Simulation summary

At the TASK level, AuCuBi2O2Se2 in P-4m2, no. 115 shows a hole effective mass (harmonic mean over directions) of 0.489 mₑ.
At the DFT (PBEsol) level, Cs2NaCoC6N6 in Fm-3m, no. 225 (+1.2% biaxial strain in the (001) plane) (remark: doubtful) shows a hole effective mass (harmonic mean over directions) of 4.638 mₑ.
According to r²SCAN+D3(BJ), calcium hexafluoroplumbate in R-3, no. 148 (remark: doubtful) has a hole effective mass (harmonic mean over directions) of 2.573 mₑ.
At the r2SCAN meta-GGA level, andalusite (Al2SiO5) (+3.6% shear strain between [100] and [001]) shows a hole effective mass (harmonic mean over directions) of 3.257 mₑ, an E_strained − E_unstrained of 3.663 meV per atom and a shear stress σ_s of 3.055 GPa.
According to DFT (PBEsol), 3R-copper gallium oxide (remark: doubtful: two programs disagree under PBEsol) has a hole effective mass (harmonic mean over directions) of 1.561 mₑ.
According to DFT-LDA, ordered Ba0.5Sr0.5Ga2O4 in P1, no. 1 has a hole effective mass (harmonic mean over directions) of 1.302 mₑ.
According to PBEsol+D3(BJ), C7H7NO2Se4 in P21/c, no. 14 (on the lattice of C7H7NO2S4) has a hole effective mass (harmonic mean over directions) of 2.513 mₑ.
According to DFT (PBEsol), Cs2PbHfSe4 in P2/m, no. 10 has a hole effective mass (harmonic mean over directions) of 0.345 mₑ, an isotropic shear modulus μ (Hill approximation) of 21.77 GPa, a Young's modulus (Voigt–Reuss–Hill average) of 54.72 GPa, a ν_H of 0.257 and a longitudinal acoustic velocity (polycrystalline average) of 3.212 km/s.
At the vdW-DF-cx level, AlBiTe in Pnma, no. 62 shows a hole effective mass (harmonic mean over directions) of 0.285 mₑ.
At the r2SCAN meta-GGA level, Pb3ZnSSe3 in Cm, no. 8 shows a hole effective mass (harmonic mean over directions) of 0.432 mₑ, an isotropic shear modulus μ (Hill approximation) of 13.82 GPa, a Young's modulus (Voigt–Reuss–Hill average) of 35.61 GPa, a ν_H of 0.289 and a longitudinal acoustic velocity (polycrystalline average) of 2.585 km/s.
According to r²SCAN+D3(BJ)-ATM, Sc3Ga2Al2N7 in R3m, no. 160 (+2.4% uniaxial strain along [11-20], other dimensions held) has a hole effective mass (harmonic mean over directions) of 0.558 mₑ, an E_strained − E_unstrained of 8.112 meV per atom and a uniaxial stress (tension positive) of 10.71 GPa.
According to r2SCAN meta-GGA, ordered Mg0.75Zn0.25Se0.75Te0.25 in Pm, no. 6 has a hole effective mass (harmonic mean over directions) of 0.423 mₑ.
According to rVV10, C18H8N4O2 in C2/m, no. 12 (at 2 GPa) has a hole effective mass (harmonic mean over directions) of 1.696 mₑ.
According to r²SCAN+D3(BJ)-ATM, BaSr2Lu2O6 in I4/mmm, no. 139 has a hole effective mass (harmonic mean over directions) of 1.747 mₑ.
According to DFT-LDA, C16H11IO in P1, no. 1 has a hole effective mass (harmonic mean over directions) of 2.292 mₑ.
At the SCC-DFTB+LJ (tight binding) level, C28H22O2S4 in P21/c, no. 14 (at 2 GPa) shows a hole effective mass (harmonic mean over directions) of 2.932 mₑ.
At the LAK level, Pb2ScBiO6 in Fm-3m (on the lattice of Ba2ScBiO6) (remark: doubtful) shows a hole effective mass (harmonic mean over directions) of 1.695 mₑ.
At the TASK level, C14H14Cl2HgN2O in P-1, no. 2 (at 3 GPa) shows a hole effective mass (harmonic mean over directions) of 3.671 mₑ.
At the r2SCAN meta-GGA level, BeMg3S4 in P-43m, no. 215 (remark: doubtful) shows a hole effective mass (harmonic mean over directions) of 0.753 mₑ.
According to MVS, Ba4YBiO8 in Cmmm, no. 65 (remark: doubtful) has a hole effective mass (harmonic mean over directions) of 3.471 mₑ.
According to BEEF-vdW, ordered Be2MgSe0.5Te2.5 in Cm, no. 8 (at 1 GPa) (remark: doubtful) has a hole effective mass (harmonic mean over directions) of 0.398 mₑ.
At the r2SCAN meta-GGA level, HfWO5 in Pm, no. 6 (remark: doubtful) shows a hole effective mass (harmonic mean over directions) of 2.551 mₑ.
At the r²SCAN+D3(BJ) level, CF5NS2 in P-1, no. 2 (remark: doubtful: two programs disagree under rev-vdW-DF2) shows a hole effective mass (harmonic mean over directions) of 5.006 mₑ.
At the r2SCAN meta-GGA level, CdZnGeSe4 in I-4, no. 82 (-3% biaxial strain in the (001) plane) (remark: doubtful) shows a hole effective mass (harmonic mean over directions) of 0.768 mₑ.
At the r2SCAN meta-GGA level, copper(I) tetrabromoaluminate in I-4, no. 82 (remark: doubtful) shows a hole effective mass (harmonic mean over directions) of 3.988 mₑ.
At the DFT (PBEsol) level, MgZrN2 in P3m1, no. 156 (remark: doubtful) shows a hole effective mass (harmonic mean over directions) of 0.549 mₑ.
At the GLLB-SC level, ordered Ge0.5Si2.5N4 in F-43m, no. 216 (remark: doubtful) shows a hole effective mass (harmonic mean over directions) of 0.980 mₑ.
At the GLLB-SC level, cadmium diarsenide in I4122, no. 98 (+1.6% biaxial strain in the (100) plane) (remark: doubtful) shows a hole effective mass (harmonic mean over directions) of 0.830 mₑ. Experiment gives unstrained CdAs2 (I4122) a hole mass of 0.094 m_e (along c, cyclotron resonance).
According to rev-vdW-DF2, C3H6Cl6Si3 in P-1, no. 2 (at 1 GPa) has a hole effective mass (harmonic mean over directions) of 2.696 mₑ.
At the GLLB-SC level, chalcopyrite copper gallium telluride in I-42d, no. 122 (-1.5% uniaxial strain along [100]) shows a hole effective mass (harmonic mean over directions) of 0.154 mₑ. Experimentally, CuGaTe2 (I-42d) has a hole mass of 0.65 m_e (powder, doped, 300 K, density-of-states mass from measured Seebeck and Hall data).
According to DFT (PBEsol), K2AgAuSe2 in C2/m, no. 12 has a hole effective mass (harmonic mean over directions) of 0.743 mₑ, an isotropic shear modulus μ (Hill approximation) of 8.18 GPa, a Young's modulus (Voigt–Reuss–Hill average) of 20.96 GPa, a ν_H of 0.281 and a longitudinal acoustic velocity (polycrystalline average) of 2.269 km/s.
According to r2SCAN meta-GGA, strontium nitride hydride in Fd-3m, no. 227 (on the lattice of Sr2NF) has a hole effective mass (harmonic mean over directions) of 4.288 mₑ.